Ba₃TeSe₂ (Immm, orthorhombic) by r2SCAN => Fröhlich α for holes 2.5, electron Fröhlich coupling constant 2.1
rock-salt InN (Fm3̄m, cubic) by r2SCAN (remark: without LO-TO splitting) => highest Γ-point phonon frequency 283 cm^-1 [experiment: InN (F-43m): highest zone-centre phonon 457 cm⁻¹ (film, Raman scattering)]
barium magnesium hafnium sulfide Ba₂MgHfS₅ (Cmc2₁, orthorhombic) by r2SCAN+rVV10 and r2SCAN (remark: signs depend on the cell's orientation) => piezo constant e15 0.16 C m⁻², piezo constant e24 0.05 C m⁻², piezo constant e31 -0.09 C m⁻², piezo constant e32 0.19 C m⁻², piezo constant e33 0.55 C m⁻²
InGa3N4 (P3m1), at 300 K by r2SCAN => grain-interior phonon thermal conductivity parallel to a at 100 nm grain size 39 W/m-K, lattice thermal conductivity κ_L of an individual 100 nm crystallite along the b axis 39 W/m-K, lattice thermal conductivity κ_L of an individual 100 nm crystallite along the c axis 14 W/m-K
iridium phosphide IrP₂ (P2₁/c, monoclinic) by r2SCAN => effective LO phonon energy ħω_LO 46 meV
potassium bismuth oxide KBiO₂ (C2/c, monoclinic), at T = 300 K by r2SCAN => phononic part of the thermal conductivity 2.4 W/m-K, monoisotopic lattice thermal conductivity 2.4 W/m-K, phonon thermal conductivity for a grain size of 100 nm 1.7 W/m-K, phonon thermal diffusivity D_ph 1.2 mm²/s, isochoric heat capacity per unit volume 1.89 MJ/(m³ K), anharmonic phonon line width in % of frequency (heat-capacity-weighted average) 4.2
Cd₂TeSe (P3m1, trigonal), at T = 300 K by r2SCAN+rVV10 => κ_L along a 3.5 W/m-K, lattice thermal conductivity along the b axis 3.5 W/m-K, lattice thermal conductivity κ_l in the c direction 3.2 W/m-K
FeAl3 (P42/mnm), holes by r2SCAN + spin-orbit coupling (remark: The undoped crystal's own electrons and holes change the coefficient by 10 μV/K or more up to 10¹⁸ per cm³ at 300 K, up to 10¹⁹ at 600 K and up to 10²⁰ at 900 K, and the second set's often at heavier doping and lower temperature too. Those values hang on the gap, and on giving electrons and holes the same relaxation time. HSE06 gives these bands a gap of 0.65 eV) => S at carrier concentration 1e+18 cm⁻³ and T = 600 K 139 μV K⁻¹, S at carrier concentration 1e+19 cm⁻³ and T = 600 K 228 μV K⁻¹, S at carrier concentration 1e+20 cm⁻³ and T = 600 K 198 μV K⁻¹, S at carrier concentration 1e+21 cm⁻³ and T = 600 K 65 μV K⁻¹